Compound & Symmetry & System & Functional & Remark & Result & experimental value \\
\hline
cuprite Cu$_2$O & - & zinc on the copper site (Zn$_\text{Cu}$), 1 out of 16 & DFT-PBEsol & - & cell parameter a 4.254 angstrom; average bond length at the dopant site (2 nearest neighbors) 1.980 angstrom; ΔV/V (per-atom volumes) 0.652 % & - \\
In$_2$CS & P3m1, No. 156 & - & DFT-PBEsol & - & cell parameter a 3.790 angstrom; cell parameter along the c axis 6.619 angstrom; density 5.521 g/cm³; average nearest-neighbor distance 2.269 angstrom; shortest interatomic distance 2.150 angstrom & - \\
GeSi$_4$C$_5$ & Imm2, No. 44 & boron on the silicon site (B$_\text{Si}$) (site 1 of 2), 12.5% B-doped & DFT-r2SCAN & - & cell parameter a 3.064 angstrom; cell parameter along the b axis 15.39 angstrom; cell parameter along the c axis 4.365 angstrom; average bond length at the dopant site (4 nearest neighbors) 1.744 angstrom; ΔV/V (per-atom volumes) -3.224 % & - \\
GaAlO3 & Cm & Cd substituting for Ga (4-fold site), 1 in 6 & DFT-PBEsol & - & cell parameter a 12.27 angstrom; cell parameter along the b axis 3.002 angstrom; cell parameter along the c axis 5.762 angstrom; average bond length at the dopant site (4 nearest neighbors) 2.066 angstrom; ΔV/V (per-atom volumes) 3.241 % & - \\
L10 PtZn & - & palladium on the platinum site (Pd$_\text{Pt}$), 12.5% Pd-doped & DFT-PBE & - & cell parameter a 2.883 angstrom; cell parameter along the c axis 3.509 angstrom; average bond length at the dopant site (12 nearest neighbors) 2.752 angstrom; ΔV/V (per-atom volumes) -0.238 % & - \\
L10 NiZn & - & - & DFT-PBE & - & cell parameter a 2.709 angstrom; cell parameter along the c axis 3.278 angstrom; density 8.563 g/cm³; average nearest-neighbor distance 2.521 angstrom; shortest interatomic distance 2.521 angstrom & a = 2.73, c = 3.19 Å (L1_0) \\
SnBiSbTe$_4$ & R3m, No. 160 & - & rVV10 & - & cell parameter a 4.475 angstrom; cell parameter along the c axis 42.10 angstrom; density 6.549 g/cm³; average nearest-neighbor distance 3.143 angstrom; mean spacing of neighbouring layers 14.03 angstrom & - \\
O3-NaCrO$_2$ & R$\bar{3}$m, No. 166 & - & DFT-PBEsol & not the ground state & cell parameter a 2.987 angstrom; cell parameter along the c axis 15.81 angstrom & a = 2.96, c = 15.94 Å (O3) \\
Li$_4$GeSiS$_6$ & Cm, No. 8 & - & DFT-PBE & - & cell parameter a 6.843 angstrom; cell parameter along the b axis 11.78 angstrom; cell parameter along the c axis 6.118 angstrom & - \\
Ga4Se3S & P3m1 & Fe substituting for Ga (site 6 of 8), 1 in 24 & PBE+D3(BJ) & - & cell parameter a 3.747 angstrom; cell parameter along the c axis 31.28 angstrom; average bond length at the dopant site (4 nearest neighbors) 2.308 angstrom; ΔV/V (per-atom volumes) -0.630 % & - \\
InGaAsSb & P3m1, No. 156 & - & DFT-PBE & - & cell parameter a 4.372 angstrom; cell parameter along the c axis 7.205 angstrom & - \\
Mg2Zn3S5 & R3m & Li substituting for Mg (site 2 of 2), 1 in 8 & DFT-r2SCAN & - & cell parameter a 3.866 angstrom; cell parameter along the c axis 47.84 angstrom; average bond length at the dopant site (4 nearest neighbors) 2.377 angstrom; ΔV/V (per-atom volumes) -0.721 % & - \\
diamond cubic Si & Fd-3m & P substituting for Si, 3.12% P & DFT-PBEsol & - & cell parameter a 5.419 angstrom; average bond length at the dopant site (4 nearest neighbors) 2.331 angstrom; ΔV/V (per-atom volumes) -0.874 % & - \\
Ag$_2$Au & C2/c, No. 15 & - & DFT-r2SCAN & - & cell parameter a 5.024 angstrom; cell parameter along the b axis 8.727 angstrom; cell parameter along the c axis 5.036 angstrom; density 13.16 g/cm³; average nearest-neighbor distance 2.901 angstrom; lattice angle β of the conventional cell 109.4 ° & - \\
WMo$_3$S$_5$Se$_3$ & Pm, No. 6 & chlorine on the sulfur site (Cl$_\text{S}$) (site 3 of 5), 1 out of 10 & r2SCAN+D3(BJ) & - & cell parameter a 5.577 angstrom; cell parameter along the b axis 3.229 angstrom; cell parameter along the c axis 12.66 angstrom; average bond length at the dopant site (3 nearest neighbors) 2.533 angstrom; ΔV/V (per-atom volumes) 0.400 % & - \\
Mg$_3$P$_2$ & Pn$\bar{3}$m, No. 224 & - & DFT-r2SCAN & - & cell parameter a 5.982 angstrom; density 2.093 g/cm³; average nearest-neighbor distance 2.590 angstrom; shortest interatomic distance 2.590 angstrom & a = 5.92 Å (diffraction); Mg3P2 (Ia-3): density = 2.02 g/cm³ \\